Li₂ZnGeS₂Se₂ (C2, no. 5); PET-OMAD-S (machine-learned potential); G<sub>VRH</sub> 18.40 GPa; E<sub>VRH</sub> 48.33 GPa; VRH Poisson's ratio 0.314; isotropic aggregate V<sub>P</sub> 4.269 km/s; isotropic aggregate V<sub>S</sub> 2.225 km/s; Θ<sub>D</sub> (elastic) 269.1 K
ordered InP<sub>0.8</sub>Sb<sub>0.2</sub> (I-4m2); PET-OMat-S (machine-learned potential); G<sub>VRH</sub> 26.46 GPa; E<sub>VRH</sub> 67.89 GPa; C11 93.28 GPa; C12 23.14 GPa; C13 40.30 GPa; C33 74.70 GPa
Ba<sub>2</sub>CuO<sub>2</sub>F (R-3m); PBEsol; G<sub>VRH</sub> 13.43 GPa; E<sub>VRH</sub> 36.97 GPa; C11 81.61 GPa; C12 53.88 GPa; C13 38.52 GPa
W<sub>3</sub>TaN<sub>4</sub> (Pm); PET-MAD-S 1.6 (machine-learned potential); G<sub>VRH</sub> 87.87 GPa; E<sub>VRH</sub> 238.9 GPa; VRH Poisson's ratio 0.359; isotropic aggregate V<sub>P</sub> 5.444 km/s; isotropic aggregate V<sub>S</sub> 2.550 km/s; Θ<sub>D</sub> (elastic) 372.1 K
Sr<sub>2</sub>CaRuS<sub>6</sub> (I4/m); SevenNet-0 (machine-learned potential); G<sub>VRH</sub> 15.77 GPa; E<sub>VRH</sub> 43.55 GPa; C11 88.18 GPa; C12 71.59 GPa; C13 34.50 GPa; C33 95.16 GPa
BaSrTiS4 (P21/m); PBEsol; G<sub>VRH</sub> 10.61 GPa; E<sub>VRH</sub> 28.91 GPa; VRH Poisson's ratio 0.362; isotropic aggregate V<sub>P</sub> 3.665 km/s; isotropic aggregate V<sub>S</sub> 1.702 km/s
palladium selenate (C2/c); PBEsol; G<sub>VRH</sub> 10.74 GPa; E<sub>VRH</sub> 27.75 GPa; VRH Poisson's ratio 0.292; isotropic aggregate V<sub>P</sub> 2.893 km/s; isotropic aggregate V<sub>S</sub> 1.569 km/s
YMg<sub>3</sub>Pt<sub>4</sub>Sb<sub>4</sub> (P-43m); PBEsol; G<sub>VRH</sub> 38.80 GPa; E<sub>VRH</sub> 103.5 GPa; max. Γ phonon freq. (computed cell) 242.2 cm-1; VRH Poisson's ratio 0.334; isotropic aggregate V<sub>P</sub> 4.098 km/s; isotropic aggregate V<sub>S</sub> 2.047 km/s
BaTiNb<sub>2</sub>O<sub>8</sub> (P-3m1); PET-OMAD-S (machine-learned potential); G<sub>VRH</sub> 25.25 GPa; E<sub>VRH</sub> 67.59 GPa; C11 127.6 GPa; C12 76.77 GPa; C13 35.92 GPa; C33 96.12 GPa
MgAg2SiSe4 (I-42m); PBEsol+D3(BJ)-ATM; G<sub>VRH</sub> 13.08 GPa; E<sub>VRH</sub> 36.65 GPa; C11 72.85 GPa; C12 57.67 GPa; C13 55.44 GPa; C33 74.46 GPa
Sc<sub>2</sub>LiGa<sub>3</sub> (P3m1); PET-MAD-S 1.6 (machine-learned potential); G<sub>VRH</sub> 51.90 GPa; E<sub>VRH</sub> 124.0 GPa; C11 141.4 GPa; C12 47.08 GPa; C13 30.77 GPa; C33 115.7 GPa
RhCu<sub>2</sub> (P-62m); MACE-MPA-0 (machine-learned potential); G<sub>VRH</sub> 24.67 GPa; E<sub>VRH</sub> 70.31 GPa; C11 208.8 GPa; C12 148.0 GPa; C13 105.0 GPa; C33 272.0 GPa
Pt<sub>5</sub>Al (P-62m); PET-OMat-S (machine-learned potential); G<sub>VRH</sub> 18.96 GPa; E<sub>VRH</sub> 55.30 GPa; C11 268.4 GPa; C12 240.5 GPa; C13 171.5 GPa; C33 293.1 GPa
SnC3Si6 (Cm); PET-OMAD-S (machine-learned potential); G<sub>VRH</sub> 72.94 GPa; E<sub>VRH</sub> 183.2 GPa; max. Γ phonon freq. (computed cell) 878.4 cm-1; VRH Poisson's ratio 0.256; isotropic aggregate V<sub>P</sub> 7.875 km/s; isotropic aggregate V<sub>S</sub> 4.511 km/s
BaCaSi (Pnma); r2SCAN; G<sub>VRH</sub> 20.35 GPa; E<sub>VRH</sub> 50.76 GPa; VRH Poisson's ratio 0.247; isotropic aggregate V<sub>P</sub> 4.198 km/s; isotropic aggregate V<sub>S</sub> 2.433 km/s
ordered PdAl<sub>0.75</sub>In<sub>1.25</sub> (P-43m); PET-OMAD-S (machine-learned potential); G<sub>VRH</sub> 24.08 GPa; E<sub>VRH</sub> 66.52 GPa; max. Γ phonon freq. (computed cell) 232.9 cm-1; excess enthalpy over a mechanical mixture of Fm-3m PdAl<sub>2</sub> and Fm-3m PdIn<sub>2</sub> 50.17 meV/atom; VRH Poisson's ratio 0.381; isotropic aggregate V<sub>P</sub> 4.075 km/s
CsScS<sub>2</sub> (P6<sub>3</sub>/mmc); PET-MAD-S 1.6 (machine-learned potential); G<sub>VRH</sub> 28.16 GPa; E<sub>VRH</sub> 71.05 GPa; C11 87.00 GPa; C12 31.48 GPa; C13 25.25 GPa; C33 110.6 GPa
ScAu2AgGa2 (P-3m1); MACE-MPA-0 (machine-learned potential); G<sub>VRH</sub> 24.89 GPa; E<sub>VRH</sub> 68.15 GPa; C11 158.9 GPa; C12 93.61 GPa; C13 54.34 GPa; C33 99.64 GPa
PbSi<sub>4</sub>C<sub>5</sub> (I-4m2); GFN1-xTB (tight binding); G<sub>VRH</sub> 115.9 GPa; E<sub>VRH</sub> 286.9 GPa; C11 375.9 GPa; C12 51.54 GPa; C13 126.4 GPa
La<sub>2</sub>CrNiO<sub>6</sub> (R-3); PET-OMat-S (machine-learned potential); G<sub>VRH</sub> 65.00 GPa; E<sub>VRH</sub> 170.9 GPa; C11 260.2 GPa; C12 118.3 GPa; C13 95.66 GPa; C33 246.9 GPa
Nb2IrPd (P4/mmm); SevenNet-0 (machine-learned potential); G<sub>VRH</sub> 46.15 GPa; E<sub>VRH</sub> 128.9 GPa; C11 242.0 GPa; C12 166.2 GPa; C13 195.1 GPa; C33 312.7 GPa
BaSrPBr (R3m); PBEsol; G<sub>VRH</sub> 15.20 GPa; E<sub>VRH</sub> 39.00 GPa; C11 54.75 GPa; C12 21.13 GPa; C13 15.38 GPa
BeZn3S4 (P-43m); PET-OMat-S (machine-learned potential); G<sub>VRH</sub> 39.40 GPa; E<sub>VRH</sub> 100.4 GPa; C11 108.7 GPa; C12 56.89 GPa; C44 52.19 GPa; VRH Poisson's ratio 0.274
α-cristobalite silica (P4<sub>3</sub>2<sub>1</sub>2); PET-OMAD-S (machine-learned potential); G<sub>VRH</sub> 37.49 GPa; E<sub>VRH</sub> 53.56 GPa; C11 48.72 GPa; C12 2.48 GPa; C13 -9.20 GPa; C33 39.30 GPa [lab value: shear modulus = 39.1 GPa (low cristobalite), Young's modulus = 65.2 GPa (single crystal, Brillouin scattering), C11 = 59.4 GPa (single crystal, Brillouin scattering), C12 = 3.8 GPa (single crystal, Brillouin scattering), C13 = -4.4 GPa (single crystal, Brillouin scattering), C33 = 42.4 GPa (Brillouin scattering)]
magnesium selenide (Pmmn); r2SCAN; G<sub>VRH</sub> 13.29 GPa; E<sub>VRH</sub> 35.34 GPa; VRH Poisson's ratio 0.329; isotropic aggregate V<sub>P</sub> 4.131 km/s; isotropic aggregate V<sub>S</sub> 2.085 km/s
RbNaZn2As2 (P-3m1); PET-OMat-S (machine-learned potential); G<sub>VRH</sub> 22.66 GPa; E<sub>VRH</sub> 54.84 GPa; C11 103.4 GPa; C12 26.18 GPa; C13 7.63 GPa; C33 36.47 GPa
MgScZr<sub>2</sub>C (P4/mmm); PET-OMAD-S (machine-learned potential); G<sub>VRH</sub> 67.59 GPa; E<sub>VRH</sub> 167.6 GPa; C11 233.4 GPa; C12 54.61 GPa; C13 53.04 GPa; C33 184.0 GPa
ordered Rb<sub>0.5</sub>K<sub>0.5</sub>CaSb (P4mm); PET-OMat-S (machine-learned potential); G<sub>VRH</sub> 9.23 GPa; E<sub>VRH</sub> 23.70 GPa; C11 36.33 GPa; C12 5.06 GPa; C13 12.98 GPa; C33 29.30 GPa
Ag<sub>3</sub>AuAl (Cm); PET-OMAD-S (machine-learned potential); G<sub>VRH</sub> 19.17 GPa; E<sub>VRH</sub> 54.50 GPa; max. Γ phonon freq. (computed cell) 266.9 cm-1; excess enthalpy over a mechanical mixture of I4/m Au<sub>4</sub>Al and I4/m Ag<sub>4</sub>Al -17.61 meV/atom; VRH Poisson's ratio 0.421; isotropic aggregate V<sub>P</sub> 3.562 km/s
Be<sub>2</sub>CuScTe<sub>4</sub> (I-42m); PET-OMat-S (machine-learned potential); G<sub>VRH</sub> 15.75 GPa; E<sub>VRH</sub> 42.67 GPa; C11 61.39 GPa; C12 37.64 GPa; C13 42.26 GPa; C33 81.41 GPa
LuTi<sub>2</sub>Al<sub>2</sub>Ga<sub>2</sub> (Imm2); PET-OMAD-S (machine-learned potential); G<sub>VRH</sub> 52.45 GPa; E<sub>VRH</sub> 132.0 GPa; max. Γ phonon freq. (computed cell) 366.1 cm-1; excess enthalpy over a mechanical mixture of I4/mmm LuTi<sub>2</sub>Ga<sub>4</sub> and I4/mmm LuTi<sub>2</sub>Al<sub>4</sub> -4.167 meV/atom; VRH Poisson's ratio 0.259; isotropic aggregate V<sub>P</sub> 4.998 km/s
ordered KI<sub>0.25</sub>Cl<sub>1.75</sub> (P1); PET-OMAD-S (machine-learned potential); G<sub>VRH</sub> 4.67 GPa; E<sub>VRH</sub> 12.38 GPa; max. Γ phonon freq. (computed cell) 360.6 cm-1; excess enthalpy over a mechanical mixture of C2/m KCl<sub>2</sub> and C2/m KI<sub>2</sub> 47.99 meV/atom; VRH Poisson's ratio 0.325; isotropic aggregate V<sub>P</sub> 2.861 km/s